DFT results

DFT (LDA) gives WSTe (Cm) (-2.4% strain along the [100] axis, no transverse cell relaxation) a calculated smallest direct gap of 1.289 eV.
DFT-PBEsol predicts that GaScO<sub>3</sub> (R-3) has a calculated smallest direct gap of 4.404 eV.
DFT (LDA) predicts that Al<sub>3</sub>GaAs<sub>4</sub> (P3m1) has a calculated smallest direct gap of 0.995 eV. In the lab, Ga0.25Al0.75As (alloy, F-43m) shows a smallest direct gap of 2.42 eV (300 K, Schottky barrier photoresponse).
HSE06@PBE predicts that LuGa<sub>3</sub>O<sub>6</sub> (Cm) has a calculated smallest direct gap of 4.073 eV.
HSE06@PBE gives CdZnTe<sub>2</sub> (P-4m2) ((001)-plane biaxial strain: -1%) a calculated smallest direct gap of 1.461 eV.
HSE06@PBE predicts that SrCaNCl (R3m) ((0001)-plane biaxial strain: +2.4%) has a calculated smallest direct gap of 3.318 eV.
DFT (LDA) predicts that ilmenite CdSnO<sub>3</sub> has a calculated smallest direct gap of 1.179 eV. In the lab, CdSnO3 (R-3) shows a band gap of 3.07 eV (ilmenite).
HSEsol predicts that GaAlN<sub>2</sub> (Cm) has a calculated smallest direct gap of 3.994 eV.
DFT (LDA) predicts that TeMoO6 (P4/mbm) (at 15 GPa) has a calculated smallest direct gap of 0.704 eV.
HSE06@PBE predicts that a sheet of Bi2Sb4Se6Te3 (+2.4% biaxial strain in its plane) has a calculated smallest direct gap of 1.308 eV.
HSE06@PBE predicts that SnGeO2 (P21/m) has a calculated smallest direct gap of 2.689 eV.
HSE06@PBE predicts that Zr<sub>3</sub>HfO<sub>8</sub> (Amm2) has a calculated smallest direct gap of 6.271 eV.
B3LYP predicts that half-Heusler ZrCoBi (uniaxially strained by -0.75% along [110]) has a calculated smallest direct gap of 2.839 eV.
optB88-vdW predicts that KBiZr<sub>2</sub>O<sub>6</sub> (P4/mmm) has a calculated smallest direct gap of 2.555 eV.
DFT-PBE gives a two-dimensional crystal of Bi<sub>5</sub>SbS<sub>9</sub> a calculated smallest direct gap of 1.107 eV.
DFT-r2SCAN predicts that Zn<sub>2</sub>PbGeO<sub>6</sub> (R3) has a calculated smallest direct gap of 0.550 eV.
HSE06@PBE predicts that orthorhombic Ca<sub>2</sub>Si (+5.4% shear deformation between [100] and [010]) has a calculated smallest direct gap of 0.673 eV. In experiments on unstrained Ca2Si (Pnma), the band gap is 0.9 eV (298 K).
GW (G0W0 from PBEsol) predicts that PbCl2 (Fm-3m) (+3% uniaxial strain along [110]) has a calculated smallest direct gap of 4.986 eV. Experiment gives PbCl2 (Pnma) a band gap of 4.86 eV (probably a direct gap, at an unstated temperature, from optical spectra, on microcrystals embedded in NaCl).
HSEsol predicts that Al<sub>8</sub>Te<sub>2</sub>Se<sub>3</sub>S<sub>3</sub> (P3m1) (keeping the Ga<sub>8</sub>Te<sub>2</sub>Se<sub>3</sub>S<sub>3</sub> lattice) has a calculated smallest direct gap of 2.036 eV.
HSE06@PBE gives SrZnAsI (Pmm2) a calculated smallest direct gap of 2.163 eV.
rSCAN predicts that In<sub>2</sub>GaAlO<sub>6</sub> (P-6m2) (uniaxially strained by +0.75% along [0001]) has a calculated smallest direct gap of 2.717 eV.
HSE06@PBE gives LiBF<sub>4</sub> (P-43m) a calculated smallest direct gap of 11.56 eV.
HSE06@PBE predicts that wurtzite SiGe (P6<sub>3</sub>mc) has a calculated smallest direct gap of 0.993 eV.
HSEsol predicts that TiSn<sub>3</sub>S<sub>8</sub> (R-3m) (keeping the ZrSn<sub>3</sub>S<sub>8</sub> lattice) has a calculated smallest direct gap of 1.302 eV.
DFT-PBE gives orthorhombic LaTaO<sub>4</sub> a calculated smallest direct gap of 3.574 eV.
WC gives Mg2Cd2Se3Te (Cm) (+2.4% biaxial strain in the (001) plane) a calculated smallest direct gap of 0.914 eV.
GW (G0W0 from PBE) predicts that rocksalt AlN has a calculated smallest direct gap of 7.131 eV. Measurements on AlN (F-43m) find a smallest direct gap of 5.93 eV (film, spectroscopic ellipsometry).
PBE0@PBE gives CuPt-ordered GaAlAs<sub>2</sub> (under 0.5 GPa) a calculated smallest direct gap of 2.284 eV.
HSE06@PBE predicts that GeSi<sub>5</sub>N<sub>8</sub> (R-3m) ((0001)-plane biaxial strain: +0.75%) has a calculated smallest direct gap of 3.638 eV.
HSE06@PBE gives calcite CaCO<sub>3</sub> a calculated smallest direct gap of 7.450 eV.
DFT-PBEsol gives Ta3NbO10 (Amm2) (-3.6% biaxial strain in the (001) plane) a calculated smallest direct gap of 3.046 eV.
HSE06@PBE gives K<sub>4</sub>P<sub>3</sub>Br<sub>3</sub> (Cm) (under 4.5 GPa) a calculated smallest direct gap of 1.744 eV.